DFT results

crystal; space group; system; experiment; functional; remark; result
B1 sodium chloride; -; pressurized to 4 GPa; NaCl (Fm-3m) at ambient pressure: volume = 21.99 Å³/atom (293 K, diffraction); PET-OMAD-S (machine-learned potential); -; cell volume per atom 20 Å³ per atom
trigonal Nb₂Si; P-3m1; -; -; r²SCAN; -; "300 K lattice-scattering resistivity in the basal plane 14.91 μΩ-cm; c-axis ρ_e-ph at room temperature 23.45 μΩ-cm; electron-phonon mass enhancement parameter λ 0.442; electronic mean free path ℓ at room temperature 7.999 nm"
tetragonal PtCoNiAl₃; P4mm; -; -; PBEsol; -; cell volume per atom 12 Å³ per atom
antifluorite Na2Se; Fm-3m; -; volume = 26.31 Å³/atom (diffraction); PBEsol; -; cell volume per atom 26 Å³ per atom
tetragonal BaFCl; P4/nmm; constrained to the SrFCl lattice; -; PBEsol; -; "average nearest-neighbor distance 2.673 Å; mean bond length between the Ba site and its 4 nearest neighbours 2.525 Å"
trigonal VNbCO; P3m1; -; -; PBEsol; -; "frequency of the lowest Γ-point optical mode (negative values denote imaginary frequencies) 175.8 cm^-1; 300 K lattice-scattering resistivity in the basal plane 29.21 μΩ-cm; c-axis ρ_e-ph at room temperature 60.25 μΩ-cm; electron-phonon mass enhancement parameter λ 0.418; electronic mean free path ℓ at room temperature 4.571 nm"
rhombohedral ordered In₀.₅Ga₀.₅N; R-3m; -; -; r²SCAN; -; cell volume per atom 11 Å³ per atom
hexagonal ruthenium aluminide; P-6m2; constrained to the RuCu lattice; -; PBEsol; without LO-TO splitting; ω_max(Γ) 359 cm^-1
trigonal ordered Hg₀.₅Zn₀.₅S; P3m1; -; -; r²SCAN; -; hole eff. mass (directional harmonic avg.) 0.310 m_0
fluorite ceria; -; biaxially strained by -0.75% in the (001) plane; -; WC; doubtful; electron effective mass m* 3.20 m_0
rocksalt hafnium carbide; Fm-3m; pressurized to 8 GPa; HfC (Fm-3m) at ambient pressure: bulk modulus = 241 GPa (298 K); PBEsol; -; bulk elastic modulus 287 GPa
orthorhombic HAlO₂; Pmn2₁; biaxially strained by +1.5% in the (001) plane; unstrained HAlO2 (Pmn21): bulk modulus = 152 GPa (powder, static compression); PBEsol; -; bulk elastic modulus 161 GPa
hexagonal NaNbS₂; P6₃/mmc; -1% [0001] uniaxial strain; -; optB88-vdW; -; electron effective mass m* 0.58 m_0
low quartz (silica); -; biaxially strained by +0.5% in the (0001) plane; -; PBEsol; -; perpendicular strain ε_⊥ along the (0001) normal -0.091 %
cubic TaMo; Pm-3m; -; -; PBEsol; -; heat of formation -0.2 eV atom⁻¹
trigonal GaCuS₂; P3m1; -; GaCuS2 (chalcopyrite, I-42d): highest zone-centre phonon = 372 cm⁻¹ (Raman spectroscopy); PBEsol; without LO-TO splitting; ω_max(Γ) 385 cm^-1